- C20H14CuO10 [P-1]: r2SCAN+rVV10 mean atomic volume 9.1 Å³ per atom [lab value: volume = 9.48 Å³/atom (293 K, diffraction)]
- Eu2GdUO6 [Fm-3m]: r2SCAN+U mean atomic volume 16.5 Å³ per atom
- LiTlPuSe3 [Cmcm]: r2SCAN+rVV10 mean atomic volume 26.3 Å³ per atom
- Yb2CoIrO6 [C2/m]: r2SCAN+U mean atomic volume 11.6 Å³ per atom
- hexagonal ReB2: r²SCAN mean atomic volume 9.1 Å³ per atom [lab value: volume = 9.08 Å³/atom (diffraction)]
- SrAg2GeSe2S2 [C2]: r²SCAN mean atomic volume 24.2 Å³ per atom
- Cu4AuZn4 [I4/mmm]: r²SCAN mean atomic volume 13.1 Å³ per atom
- BaAsN [P-6m2]: r2SCAN+rVV10 mean atomic volume 26.0 Å³ per atom
- Ca2MgSi2 [C2/m]: r²SCAN mean atomic volume 23.4 Å³ per atom
- CaMgBi3 [Pbcm]: r2SCAN+rVV10 mean atomic volume 29.2 Å³ per atom
- La2NiSn [Pnma]: r²SCAN mean atomic volume 28.2 Å³ per atom
- Ca8As5H [I-4]: r2SCAN+rVV10 mean atomic volume 24.7 Å³ per atom
- RbFe(CO3)2 [R-3]: r2SCAN+U mean atomic volume 13.1 Å³ per atom
- Sc2Pt4GaSi [Amm2]: r²SCAN mean atomic volume 16.2 Å³ per atom
- Li2CrOsO6 [P21/c]: r²SCAN mean atomic volume 9.3 Å³ per atom
- Ag6Au2Zn [C2/m]: r²SCAN mean atomic volume 17.1 Å³ per atom